When orthorhombic CsF4Ga [#59] (anion: F) is calculated with DFT-r2SCAN, the energy of hydrolysis to HF is 0.27 eV per H₂O.

When NaBiTeO6 [P312] is calculated with DFT-HSE06, the calculated least direct gap is 3.18 eV.

We ran DFT-PBE on the (110) surface of La2Os [Pnnm] and found that its work function is 2.60 eV.

When a H interstitial (H_i) in tetragonal AgTe2Y [#113] is calculated with the study of a defect (r2SCAN, against HSE06's band edges), the defect's formation energy in mid-gap, under the growth that favours it is 1.92 eV.

When hexagonal AuRaSb [#194] is calculated with r2SCAN+rVV10, the density is 9.28 g/cm³, the energy above competing phases is -121 meV/atom, the cohesive energy is 3.73 eV/atom and the states at Fermi level is 0.03 per eV per atom.

When Bi2ThO4Cl2 [I4/mmm] is calculated with r2SCAN+D4, the volume is 17.3 Å³/atom.

We ran DFT-r2SCAN on SiO2: α-quartz with 1 N and 3 H added, in charge state +1, structure 0f9bcb and found that its energy from the start is -6.92 eV.

When rhombohedral B8Nb7S8Ti [#160] is calculated with DFT-r2SCAN, the density is 4.98 g/cm³, the cohesive energy is 6.18 eV/atom and the states at Fermi level is 0.19 per eV per atom.

When tetragonal AcCsMo2O8 [#87] is calculated with DFT-HSE06, the calculated band gap is 5.43 eV.

When tetragonal CeFe2Ge2 [#139] is calculated with DFT-r2SCAN, the volume is 17.6 Å³/atom.

When tetragonal AgAl2GaOs2 [#99] is calculated with DFT-r2SCAN, the net moment is 0.00 μB/atom.

We ran DFT-PBE on interstitial H in YCo3 [R-3m] and found that its binding energy of one added H atom is 0.18 eV, its volume that one added H atom takes up is 2.0 Å³ and its change of the cell's net moment with one H atom added is -0.35 μB.

We ran DFT-HSE06 on monoclinic AsBaSe3 [#14] and found that its calculated least direct gap is 2.56 eV.

When rhombohedral Er3Pt4 [#148] is calculated with DFT-r2SCAN (remark: 4f moments left out), the net moment is 0.00 μB/atom.

When O7Pt2Tl2 pyrochlore is calculated with DFT-HSE06, the calculated least direct gap is 2.00 eV.

Experimentally, I2Pb (P-3m1) has a band gap of 2.32 eV (298 K, direct). We ran DFT-HSE06 on hexagonal I2Pb [#194] and found that its calculated band gap is 2.85 eV.

We ran DFT-r2SCAN on tetragonal Al4CoDySi2 [#123] and found that its density is 4.84 g/cm³, its energy above competing phases is 39 meV/atom and its states at Fermi level is 0.24 per eV per atom.

When cubic CaO4Y2 [#227] is calculated with DFT-r2SCAN, the density is 4.23 g/cm³, the energy above competing phases is 57 meV/atom and the cohesive energy is 6.73 eV/atom.

When Pt/Pd(111) under −1.5% strain is calculated with RPBE with the computational hydrogen electrode, the overpotential of oxygen reduction is 0.490 V and the overpotential of hydrogen evolution is 0.22 V.

When cubic Cd3Cl2Te2 [#199] is calculated with r2SCAN+rVV10, the volume is 28.4 Å³/atom.

Experiment gives Au (Fm-3m) a volume of 16.96 Å³/atom (diffraction). We ran DFT-PBE on Au [Fm-3m] and found that its volume is 18.0 Å³/atom.

We ran r2SCAN+D4 on orthorhombic FHfN [#59] and found that its density is 8.96 g/cm³.

When monoclinic Br3CsPd [#14] is calculated with r2SCAN+rVV10, the volume is 33.5 Å³/atom.

We ran evGW0 from PBE on tetragonal BiCaCs [#129] and found that its least direct gap by evGW0 is 2.11 eV.

We ran RPBE on the (11-21) surface of NiPtSi [P-62m] and found that its adsorption energy of C by RPBE is 2.60 eV.

We ran r2SCAN+rVV10 on a (20-1)-oriented monoclinic Br2OTi surface [#5] and found that its surface energy is 0.23 J/m2.

When tetragonal As4Ni4RbY [#129] is calculated with DFT-r2SCAN, the net moment is 0.00 μB/atom.

We ran r2SCAN (Freysoldt) on 3-fold coordinated V_O in HfO2 for Δμ(O) = −4.5 eV (remark: Fermi level 2 eV below the conduction edge) and found that its formation energy is 1.37 eV.

We ran r2SCAN+rVV10 on LaRh [Cmcm] and found that its density is 8.66 g/cm³, its cohesive energy is 5.77 eV/atom and its states at Fermi level is 0.36 per eV per atom.

We ran DFT-r2SCAN on Pd3Tl [Pm-3m] and found that its calculated band gap is 0.00 eV.

We ran DFT-r2SCAN on cubic Ga4Pd3 [#229] and found that its net moment is 0.00 μB/atom.

Measurements on NaPt2 (Fd-3m) find a volume of 17.45 Å³/atom (diffraction). We ran DFT-PBE on C15 NaPt2 [#227] and found that its volume is 18.1 Å³/atom.